Calculated properties

At the rev-vdW-DF2 level, rhombohedral Cu6GeTe2 (space group R-3m) shows a calculated density of 7.68 g/cm^3 and an electronic DOS g(EF) of 0.402 per eV per atom.

At the r2SCAN level, orthorhombic NaHgVO4 (space group Cmcm) shows a volume of 14.1 Å³/atom.

According to r2SCAN+U, CoSbO4 (space group Cmm2) has a volume of 10.8 Å³/atom.

At the r2SCAN level, orthorhombic Sr3GeO (space group Pnma) shows a theoretical E_gap of 0.61 eV.

At the r2SCAN+rVV10 level, monoclinic MnRe2O8 (space group C2/m) shows a calculated density of 5.82 g/cm^3, a decomposition energy (negative if stable) of 14 meV/atom and an energy of cohesion of 5.68 eV/atom. Measurements on MnRe2O8 (phase not stated) find a density of 5.12 g/cm³.

According to r2SCAN, hexagonal Zr5Nb (space group P-62m) has an enthalpy of formation of 0.11 eV/atom.

According to HSE06, rhombohedral KCu2P (space group R-3m) has a net spin moment of 0.00 μ_B/atom.

At the r2SCAN+U level, monoclinic NaFeGeO4 (space group Pc) shows a theoretical lowest direct bandgap of 3.54 eV.

According to PBE, orthorhombic Mn2Fe7Co8B2 (space group Cmmm) has a max. atomic moment of 2.83 μ_B, a μ0M of 2.08 T, an absolute value of the spin polarization at EF of 38 % and a ferromagnetic stabilization energy relative to the lowest competing magnetic order of 37 meV per magnetic atom.

At the PBE level, trigonal PtZnAl3 (space group P3m1) shows a net spin moment of 0.00 μ_B/atom.

At the PBE level, hexagonal Zr5ZnSn3 (space group P63/mcm) shows an enthalpy of formation of -0.59 eV/atom.

According to HSEsol, orthorhombic InBr (space group Cmcm) has a theoretical E_gap of 1.23 eV. Measurements on it find a band gap of 2.13 eV (single crystal, 2 K, wavelength-modulated absorption).

At the r2SCAN level, tetragonal EuMo2Al4 (space group I4/mmm) shows a max. atomic moment of 6.66 μ_B, a μ0M of 0.62 T, an absolute value of the spin polarization at EF of 29 % and a ferromagnetic stabilization energy relative to the lowest competing magnetic order of 22 meV per magnetic atom.

According to r2SCAN, Ca2AlSi2 (space group P4/mbm) has a shear elastic modulus of 52.1 GPa and an E-modulus of 123 GPa.

At the r2SCAN level, SrVTcB6 (space group Imm2) shows a bulk modulus K of 214 GPa.

At the PBEsol level, cubic ZrNi4Ru (space group F-43m) shows an enthalpy of formation of -0.25 eV/atom.

At the r2SCAN+U level, orthorhombic SrCo2O4 (space group Ama2) shows an enthalpy of formation of -1.70 eV/atom.

According to r2SCAN, Li2SrEuBi2 (space group P-3m1) has a bulk modulus K of 33 GPa.

According to r2SCAN, cubic MgZrFe4 (space group F-43m) has an enthalpy of formation of -0.04 eV/atom.

At the DD-r2SCANH with spin-orbit coupling level, tetragonal Rb2PtI2Cl4 (space group I4/mmm) shows an excess of the smallest direct bandgap over the fundamental bandgap at the DD-r2SCANH level of 0.31 eV.

According to G₀W₀@r2SCAN, before the exciton, K4BeAs2 (space group R-3m) has a theoretical G0W0 band gap without excitonic effects of 2.21 eV.

According to HSE06, monoclinic As2SeS2 (space group Cm) has a theoretical E_gap of 1.88 eV. In the lab, As2SeS2 (amorphous) shows an optical gap of 2.1 eV.

At the PBE level, orthorhombic AlOF (space group Pmmn) shows an enthalpy of formation of -3.18 eV/atom.

According to r2SCAN, orthorhombic YAcO2Cl2 (space group Pmc21) has a theoretical lowest direct bandgap of 5.60 eV.